At the DFT (PBEsol) level, a 2D form of Sb2SeTe2 shows a cell length a of 4.156 Å, an average nearest-neighbor distance of 2.936 Å, a geometric thickness (center to center of the outermost atoms) of 7.222 Å, a shortest Te nearest-neighbour distance of 2.971 Å and a distance from Te to its farthest first-shell neighbor of 3.130 Å.

In the lab, RbAu5 (P6/mmm) shows a = 5.762, c = 4.442 Å (diffraction). At the r2SCAN meta-GGA level, RbAu5 (No. 191) shows a cell length a of 5.845 Å, a unit cell dimension c of 4.461 Å, a ρ of 13.47 g/cm3, an average nearest-neighbor distance of 2.893 Å, a shortest Au nearest-neighbour distance of 2.797 Å and a distance from Au to its farthest first-shell neighbor of 2.922 Å.

At the DFT (PBE) level, BiMn2ScO6 (No. 146) (-2.4% (0001) biaxial strain) shows a cell length a of 5.266 Å, a unit cell dimension c of 14.59 Å, a ρ of 6.537 g/cm3, an average nearest-neighbor distance of 2.024 Å, a shortest Bi nearest-neighbour distance of 2.343 Å and a distance from Bi to its farthest first-shell neighbor of 2.421 Å.

According to DFT (PBE), Ge3SiO8 (No. 10) (uniaxial strain ∥ [001]: +0.8%) has a cell length a of 4.403 Å, a unit cell dimension b of 2.850 Å, a unit cell dimension c of 8.931 Å, a ρ of 5.541 g/cm3, an average nearest-neighbor distance of 1.855 Å and a shortest Ge nearest-neighbour distance of 1.874 Å.